Calculations on Li12SiCl16 (space group #217) with DFT-r2SCAN yield an atomic volume of 18.8 Å^3/atom.
Calculations on GaRbH3 (space group #14) with DFT-r2SCAN yield a shear modulus of elasticity of 6 GPa and an E of 15 GPa.
With DFT-r2SCAN, we obtain for TaHf2Ba2RbO9 (space group #63) a heat of formation of -3.36 eV atom⁻¹.
With DFT-r2SCAN, we obtain for BaRu2As2 (space group Fddd) a volumetric mass density of 7.60 g cm⁻³, an energy above the convex hull of competing phases of 113 meV per atom, a cohesive energy per atom of 4.77 eV atom⁻¹ and a DOS at EF of 0.44 per eV per atom.
Calculations on MgTe (space group P42/mnm) with DFT-HSE06 yield a theoretical smallest direct band-gap energy Eg,dir of 3.29 eV and a theoretical band gap with SOC of 3.05 eV. In experiments on MgTe (F-43m), the band gap is 3.6 eV. In experiments on MgTe (phase not stated), the band gap is 3.49 eV.
Calculations on cubic Y2O3 with DFT-r2SCAN yield a heat of formation of -3.87 eV atom⁻¹. In the lab, it shows a formation enthalpy of -1905.3 kJ/mol (298 K).
Calculations on KBC7 (space group P-6m2) with r2SCAN+rVV10 yield a bulk modulus K of 109 GPa.
Calculations on AuLuO2 (space group #194) with DD-r2SCANH with spin-orbit coupling yield a theoretical E_gap of 3.79 eV.
With DFT-r2SCAN, we obtain for Ga2Ni5N (space group #65) a heat of formation of -0.18 eV atom⁻¹.
With DFT-r2SCAN, we obtain for the (20-1) surface of Sc15VRu8OsPt7 (space group Cm) a surface energy σ of 2.07 J m-2.
Calculations on Sn2BF7 (space group #62) with DD-r2SCANH with spin-orbit coupling yield a lowest direct band-to-band transition energy minus band gap in DD-r2SCANH of 0.02 eV.
With DFT-r2SCAN, we obtain for BaCuScS3 (space group Cmcm) a volumetric mass density of 4.43 g cm⁻³, an energy above the convex hull of competing phases of -75 meV per atom and a cohesive energy per atom of 5.03 eV atom⁻¹.